According to r2SCAN, lacunar spinel V4GaSe8 in F-43m has a formation energy of -0.92 eV/atom. According to PBE, α-CaH2 (-0.8% biaxial strain parallel to (010)) has a static dielectric constant of 11.5. At the WC level, TiSiO4 in F-43m, no. 216 shows a Poisson's ratio (Hill average) of 0.398, a longitudinal speed of sound in a polycrystal of 8.966 km/s, a transverse speed of sound in a polycrystal of 3.697 km/s and an elastic Debye temperature of 453.2 K. At the PBEsol level, cinnabar HgTe shows a theoretical smallest direct gap of 0.519 eV. When HgTe (F-43m) is measured, the band gap is 0.0 eV (300 K). At the MACE-MPA-0 (machine-learned potential) level, CaB2SnO6 in R-3, no. 148 shows a volume of 11.4 Å³/atom. As measured, it has a volume of 10.96 Å³/atom (diffraction). At the WC level, Ti2ZrSr3O9 in P-3m1, no. 164 (remark: without LO-TO splitting) shows a highest zone-center phonon of 851 cm-1. According to LDA (VWN), NiAs-type CrTe in P63/mmc, no. 194 has a density of states within about 0.2 eV of the Fermi level of 0.667 states/eV per atom, a spin polarisation near the Fermi level of 37.38 % and a largest spin moment on one atom of 3.492 μB. Measurements on CrTe (P63/mmc) find an ordered moment of 2.45 μB (NiAs type, for Cr). At the PBEsol level, Li4SrSe2I2 in P4/mmm (+4.5% shear strain between [001] and [100]) shows an energy relative to the unstrained cell of 1.296 meV/atom and a shear stress of 0.338 GPa. At the MACE-MPA-0+D3(BJ) (machine-learned potential) level, Zr3HfO8 in R-3m, no. 166 shows a shear modulus (Hill average) of 90.89 GPa, a Young's modulus (Hill average) of 242.7 GPa, an elastic constant C11 of 363.5 GPa, an elastic constant C12 of 156.9 GPa, an elastic constant C13 of 215.0 GPa and an elastic constant C33 of 306.9 GPa. At the PET-MAD-S 1.6 (machine-learned potential) level, WNb3O8 in P2/m, no. 10 ([010] axis strained uniaxially by -3%) shows an energy relative to the unstrained cell of 8.956 meV/atom and a uniaxial stress, positive in tension of -8.719 GPa. At the MACE-MPA-0 (machine-learned potential) level, W3V2TiN6 in Imm2, no. 44 (uniaxially strained by +3% along [001], zero transverse strain) shows an energy relative to the unstrained cell of 14.37 meV/atom and a uniaxial stress, positive in tension of 15.02 GPa. According to MACE-MPA-0 (machine-learned potential), NiCu2 in Fm-3m has a volume of 14.1 Å³/atom. According to PBEsol, α-AlPO4 has a lattice constant a of 4.987 Å, a lattice constant c of 11.03 Å, a density of 2.557 g/cm³ and a mean distance to the nearest neighbour of 1.570 Å. Experiment gives AlPO4 (P3121) a = 4.942, c = 10.97 Å (berlinite, α-quartz type) and a density of 2.62 g/cm³ (berlinite (trigonal), from lattice parameters). According to LDA, AlInSc2O6 in R3, no. 146 (R3 atomic arrangement with 54% mixed pairs) has a theoretical band gap of 3.97 eV. At the PBEsol level, Al3CoWTi in Amm2, no. 38 shows a volume of 14.1 Å³/atom. According to WC, antiperovskite Co3SnC in Pm-3m has a magnetic moment of 0.31 μB/atom. According to PBE, NiAuCaP2 in I-4m2, no. 119 has a theoretical band gap of 0.00 eV. According to PBEsol, a freestanding sheet of ZrSe2 (-2.4% uniaxial strain along the shortest lattice vector) has an energy relative to the unstrained cell of 5.129 meV/atom and a uniaxial stress, positive in tension of -1.693 N/m. According to optB88-vdW, ZrSSe in P-6m2 has a volume of 24.1 Å³/atom. According to revPBE, Al3NAs2 in Imm2, no. 44 has a formation energy of -0.58 eV/atom. At the Buckingham (force field) level, brookite TiO2 shows a volume of 10.6 Å³/atom. Experiment gives it a volume of 10.72 Å³/atom (diffraction). According to TPSS, Hf2N2Se in P-3m1 (on the lattice of Hf2N2S) has an electron effective mass of 0.43 m_e. At the PBE level, BiSb in F-43m shows a density of 6.025 g/cm³, a mean distance to the nearest neighbour of 3.094 Å, a lattice constant a of 7.144 Å and a shortest distance from Bi to another atom of 3.094 Å. Experiment gives BiSb (R-3m) a density of 8.392 g/cm³ (284.15 K, specific gravity of Bi-Sb alloy). At the rVV10 level, CdI2-type PdTe2 (external pressure of 1.5 GPa) shows a volume of 25.6 Å³/atom. Experimentally, PdTe2 (P-3m1) at ambient pressure has a volume of 23.90 Å³/atom (113 K, diffraction).